Calculated properties

crystal & symmetry & method & volume [Å³ per atom] & lab value \\
\hline
MgCd2O3 & Cmc21 & DFT-r2SCAN & 14.6 & - \\
orthorhombic YLuNi2In4 & Amm2, #38 & DFT-PBEsol & 19.7 & - \\
tetragonal Y5RuAg4 & P4/mmm, #123 & DFT-PBEsol & 22.1 & - \\
FeTa2S6 & C2/m & r²SCAN+rVV10 & 19.2 & - \\
monoclinic LiBeN & P21/c, #14 & r²SCAN+D3(BJ)-ATM & 8.3 & volume = 8.58 Å³/atom (diffraction) \\
Sc8Fe3RuPd4 & I4/mmm & DFT-r2SCAN & 16.5 & - \\
orthorhombic LaY5Sn3N2 & Imm2, #44 & DFT-PBEsol & 24.9 & - \\
Mg4Sc6HfZr & I4/mmm & DFT-HSE06 & 23.7 & - \\
tetragonal ScRhCoSi2 & I-4m2, #119 & DFT-PBEsol & 14.3 & - \\
Pt3Ag5 & P4/mmm & EAM (force field) & 16.1 & - \\
triclinic SrCa5Ir2O12 & P1, #1 & DFT-r2SCAN & 14.3 & - \\
cubic Cr6RuPd & Pm-3, #200 & PET-OMat-S (machine-learned potential) & 12.5 & - \\